Simulation summary

1. Ba2SrIrO6 (C2/m): PBEsol average volume per atom 15.4 Å³/atom; vs expt.: Ba2SrIrO6 (R-3m): volume 15.63 Å³/atom (298 K, diffraction)
2. monoclinic Ta4WSe10 (Cm), 2D sheet, 2 layers: LDA electronic DOS in a window of about ±0.2 eV centered on the Fermi energy 0.504 states/eV per atom
3. monoclinic Zr2TiSnTe8 (P2/m), 2D sheet, 1 layer: r2SCAN electronic DOS in a window of about ±0.2 eV centered on the Fermi energy 0.247 states/eV per atom
4. MgLaCuZn (F-43m), neutral Cu-on-Mg antisite, 32-atom cell, from the pure elements: r2SCAN energy of formation 1.12 eV